First-principles data

compound	symmetry	case	method	remark	result	experimental value
tin monoxide	-	neutral vacancy on the oxygen sublattice (V$_\text{O}$) in a sheet, 36-atom host supercell, O-rich regime	DFT-PBE	-	formation energy 4.0 eV	-
AgCu$_{2}$Sn	Cmcm	neutral antisite silver on the copper sublattice (Ag$_\text{Cu}$), 32-atom supercell	DFT-PBEsol	-	DOS within ~0.4 eV of E$_{F}$ 0.281 states/eV per atom	-
(10$\bar{1}$0)-oriented Hf$_{3}$Sb$_{2}$S$_{3}$ surface	P$\bar{6}$2m	film thickness 6.2 Å	DFT-r2SCAN	doubtful: so small a gap may close between the k-points	theoretical band-gap energy 0.1 eV	-
(100)-oriented hafnium disilicide surface	Fddd	film thickness 6.3 Å	DFT-PBE	-	DOS within ~0.2 eV of E$_{F}$ 0.553 states/eV per atom	-
(11$\bar{2}$0)-oriented TiWN surface	P3m1	film thickness 6.0 Å	DFT-PBE	-	surface energy σ 2.6 J/m²	-
CsLaS$_{2}$	R$\bar{3}$m	neutral vacancy on the sulfur sublattice (V$_\text{S}$), biaxially strained by +2% in the (0001) plane (ordered-cell indices), supercell of 28 atoms, chemical potentials of the pure elements	PBE+D3(BJ)	doubtful: it includes the strain energy of another functional's geometry	formation energy 5.4 eV	-
Fe$_{3}$CoPt$_{5}$Ni$_{3}$	P2/m	neutral vacancy on the nickel sublattice (V$_\text{Ni}$) (next to 1 Co, 4 Fe and 7 Pt), 24-atom supercell, referenced to the pure elements	PET-OMat-S (machine-learned potential)	-	formation energy 1.5 eV	-
ScGaN$_{2}$	C2	-	DFT-PBE	-	formation enthalpy -0.9 eV/atom	-
(10$\bar{1}$0)-oriented hafnium nitride surface	P6$_{3}$/mmc	film thickness 5.4 Å	DFT-r2SCAN	doubtful: it includes the strain energy of another functional's geometry	surface energy σ 2.2 J/m²	-
(100)-oriented trirutile magnesium tantalate surface	-	film thickness 7.1 Å	DFT-PBEsol	-	nearest-neighbor distance averaged over all atoms 1.917 Å; slab thickness d between the centres of the outermost atoms 6.811 Å; minimum distance between any two atoms 1.818 Å	-
W$_{2}$Mo$_{2}$S$_{7}$Se	P3m1	substitutional vanadium on the molybdenum site (next to 3 S and 3 Se), 16.7% V doping	r²SCAN+rVV10	doubtful	total magnetic moment per cell 0.239 μB; maximum local spin moment 0.156 μB	-
GeHfN2O	Cm	-	DFT-PBEsol	-	electron band mass 0.56 m_0	-
rutile TiO2	P42/mnm	Bi substituting for Ti, 1 in 8	DFT-PBE	doubtful	total magnetic moment per cell 0.498 μB; maximum local spin moment 0.125 μB	-
ilmenite-type ZnSnO3	R-3	Sb substituting for Sn, 1 in 8	DFT-PBE	doubtful	substitution energy 1.1 eV	-
WReO6	Fm-3m	Ta substituting for W, 1 in 4	DFT-r2SCAN	doubtful	DOS within ~0.4 eV of E$_{F}$ 0.138 states/eV per atom	-
HfZrTiS6	R3	sheet, 1 layer	PBE+D3(BJ)	-	electron affinity (EA) 5.5 eV	-
Ti$_{2}$N$_{2}$ClBr	-	neutral vacancy on the titanium sublattice (V$_\text{Ti}$) (site 2 of 2) in a sheet, 24-atom supercell, referenced to the pure elements	DFT-PBE	-	formation energy 11.1 eV	-
tetragonal YBa$_{2}$Cu$_{3}$O$_{6}$	-	-	DFT-r2SCAN	-	lattice parameter a 3.848 Å; unit-cell parameter c 11.92 Å	a = 3.852, c = 11.804 Å (tetragonal, ceramic, 298 K, neutron powder diffraction)
In$_{4}$AlP$_{5}$	I$\bar{4}$	-	PBE+D3(BJ)	doubtful: it includes the strain energy of another functional's geometry	formation enthalpy -0.3 eV/atom	-
Al$_{2}$SeS	P$\bar{6}$m2	substitutional antimony on the selenium site (Sb$_\text{Se}$), (0001)-oriented, in-plane biaxial strain of -2.25%, 1 of 8 sites doped	PBEsol0	-	theoretical highest occupied to lowest unoccupied eigenvalue gap 0.000 eV	-
NbSe$_{4}$	P4/mcc	-	DFT-PBEsol	doubtful: it includes the strain energy of another functional's geometry	formation enthalpy -0.6 eV/atom	-
(100)-oriented YAl$_{3}$N$_{4}$ surface	C2/m	film thickness 14.8 Å	DFT-PBEsol	-	ionization energy 3.7 eV	-
HfTiC$_{2}$	Pmmn	-	DFT-PBE	-	DOS within ~0.2 eV of E$_{F}$ 0.147 states/eV per atom	-
shandite-type Co$_{3}$In$_{2}$S$_{2}$	-	neutral hydrogen interstitial (H$_\text{i}$), 28-atom supercell	DFT-PBEsol	-	largest displacement magnitude among host-lattice atoms 0.205 Å	-
(001)-oriented Ta$_{2}$NbGe$_{6}$ surface	C222	film thickness 20.4 Å	DFT-PBE	-	surface energy σ 1.7 J/m²	-
ZrTiSe$_{2}$Te$_{2}$	-	substitutional iodine on the selenium site (I$_\text{Se}$) (next to 2 Ti and 1 Zr) in a sheet, 12.5% I doping	DFT-PBE	-	thickness d from the bottommost to the topmost atom 3.615 Å; ⟨d$_{NN}$⟩ (dopant site, 3-fold coordination) 2.971 Å; relative change in area per atom 0.958 %	-
(001)-oriented CoFe surface	Imma	film thickness 4.0 Å	DFT (LDA)	-	electron work function 4.8 eV	-
(11$\bar{2}$0)-oriented InAlSb$_{2}$ surface	P3m1	film thickness 4.5 Å	optB88-vdW	-	electron affinity (EA) 3.8 eV	-
KWO$_{3}$	Pm$\bar{3}$m	-	DFT-PBEsol	-	volume 12 Å³/atom	-
CoAg$_{2}$Al$_{3}$	P3m1	substitutional boron on the aluminum site (B$_\text{Al}$) (site 3 of 3), 1/12 substitution	SevenNet-0 (machine-learned potential)	-	substitution energy 1.2 eV	-
(001)-oriented monoclinic zirconium dioxide surface	-	film thickness 10.4 Å	RPBE	doubtful: it includes the strain energy of another functional's geometry	surface energy σ 0.9 J/m²	ZrO2 (monoclinic, P21/c): mean surface energy = 3.4 J/m² (surface enthalpy, anhydrous surface, averaged over facets, calorimetry on nanoparticles)
scheelite-type YVO4	I41/a	-	DFT-PBEsol	-	theoretical band-gap energy 2.6 eV	YVO4 (zircon, I41/amd): band gap = 3.8 eV (single crystal, optical absorption and reflectance)